Simulation summary

Co1 Ni1 Si4 (space group C2/m), uniaxial strain ε = -3.6% along [100] by DFT-PBE → near-Fermi-level density of states (DOS, window half-width ≈ 0.4 eV) 0.179 states/eV per atom
RuB2 (space group Pmmn) by DFT-r2SCAN → formation energy per atom -0.31 eV/atom
β-tin by GFN1-xTB (tight binding) → volume per atom 22.2 Å³/atom [experiment: volume = 27.06 Å³/atom (298 K, diffraction)]
Sc2V2PtCu (space group P4/mmm) by WC → near-Fermi-level density of states (DOS, window half-width ≈ 0.2 eV) 0.926 states/eV per atom
Mo1 N2 V1 (space group P-6m2), biaxial ε∥ = -1.5%, (0001) plane by DFT-PBE → theoretical band gap 0.00 eV
Al11 Ga1 (space group Amm2) by RPBE → near-Fermi-level density of states (DOS, window half-width ≈ 0.4 eV) 0.392 states/eV per atom
As1 Cu1 Ge1 (space group F-43m) by DFT-PBE → incompressibility 82 GPa
Al2 Ga1 In1 N4 (space group P-42m) by DFT-PBEsol → volume per atom 11.8 Å³/atom
boron nitride, free-standing 2D crystal, biaxially strained in plane by +1.6% by DFT-PBEsol → energy relative to the unstrained structure 14.02 meV/atom, average in-plane stress (tensile positive) 5.366 N/m
cadmium orthotellurate (space group P21/c) by DFT-PBEsol → conduction-band effective mass 0.17 m_e
Ge3 O8 Ti1 (space group C2/m) by mBJ → conduction-band effective mass 1.65 m_e
MnS2 (space group Pnnm) by DFT-r2SCAN (remark: not the ground state) → total magnetic moment per atom 0.33 μB per atom
Al1 B2 N3 (space group Amm2), at p = 4 GPa by HSE06@PBE → theoretical band gap 3.47 eV
B2 ScAg (space group Pm-3m) by DFT (LDA) → incompressibility 102 GPa
S2 Se1 Zn3 (space group P3m1), at p = 1.5 GPa by DFT-PBE → conduction-band effective mass 0.16 m_e
Al2 Ca1 Si2 (space group P-3m1), biaxial ε∥ = +1%, (0001) plane by DFT-PBE → volume per atom 21.5 Å³/atom [experiment: unstrained Al2 Ca1 Si2 (P-3m1): volume = 21.11 Å³/atom (diffraction)]
half-Heusler TiRuSb by AM05 → theoretical band gap 0.00 eV
Pb1 S2 Se2 W1 (space group P3m1) by PW91 (remark: doubtful: it includes the strain energy of another functional's geometry) → formation energy per atom -0.07 eV/atom
Mg3Zn2O5 (space group R-3m), at 8 GPa by PET-OMAD-S+D3(BJ) (machine-learned potential) → volume per atom 8.9 Å³/atom
ordered MoS0.5Se1.5, free-standing 2D crystal, biaxially strained in plane by +1.6% by DFT-r2SCAN → average nearest-neighbour interatomic distance 2.480 Å, out-of-plane distance between the outermost atoms 3.331 Å, shortest Se–X distance (X in the first shell) 2.537 Å, longest Se–X distance (X = first-shell neighbor) 2.555 Å
Bi1 Ge1 S4 Sb1 (space group R3m) by DFT (LDA) → volume per atom 22.2 Å³/atom
Ge5 Na1 (space group P-421m), uniaxial strain ε = +1% along [110] by DFT-r2SCAN (remark: doubtful) → energy relative to the unstrained structure 0.805 meV/atom
Ag1 Au1 Se1 (space group P63/mmc) by PET-MAD-S 1.6 (machine-learned potential) (remark: doubtful: it relaxed to a cell whose proportions differ from the given one's by over 8%) → lowest zone-center optical phonon frequency (negative if imaginary) -46.18 cm⁻¹
ordered Sn0.25Si0.75 (space group P-4m2), uniaxial strain ε = +1.5% along [110] by revPBE (remark: without LO-TO splitting) → ω_max(Γ) 432 cm⁻¹
Lu1 O8 Sc1 Ta2 (space group P2), biaxial ε∥ = +0.8%, (001) plane by MACE-MPA-0 (machine-learned potential) → volume per atom 12.4 Å³/atom
Mg1 Na2 Sn1 (space group P63/mmc) by BLYP → volume per atom 29.3 Å³/atom [experiment: volume = 27.85 Å³/atom (293 K, diffraction)]
Sn1 Te4 Ti1 (space group P2/m), uniaxial strain ε = +2% along [010] by PBE+D3(BJ) → cell parameter a 6.132 Å, unit-cell edge length b 3.906 Å, lattice parameter c 7.247 Å, crystallographic density Dx 6.482 g/cm³, average nearest-neighbour interatomic distance 2.796 Å, shortest Ti–X distance (X in the first shell) 2.745 Å
Fe1 Ni1 Pd1 Pt1 (space group Pmmm), uniaxial strain ε = +2% along [001] by EAM (force field) → energy relative to the unstrained structure 1.425 meV/atom, axial stress under uniaxial loading (tensile positive) 1.727 GPa
O8 Ti3 V1 (space group P2/m) by DFT-r2SCAN → near-Fermi-level density of states (DOS, window half-width ≈ 0.4 eV) 0.173 states/eV per atom, spin polarisation in the vicinity of the Fermi level 99.05 %, highest spin magnetic moment among all atomic sites 0.841 μB
Pd1 Pt1 Si2 (space group Pmn21) by DFT-r2SCAN → volume per atom 14.9 Å³/atom
As3 Ga2 In1 (space group Imm2), uniaxial ε_[001] = +4.5%, ε⊥ = 0 by DFT-PBE → lowest zone-center optical phonon frequency (negative if imaginary) 59.85 cm⁻¹
Cd6 S5 Se1 (space group P3m1) by DFT-PBE → crystallographic density Dx 4.777 g/cm³, average nearest-neighbour interatomic distance 2.570 Å, cell parameter a 4.214 Å, lattice parameter c 20.65 Å, mean Cd-site bond distance (CN = 4) 2.582 Å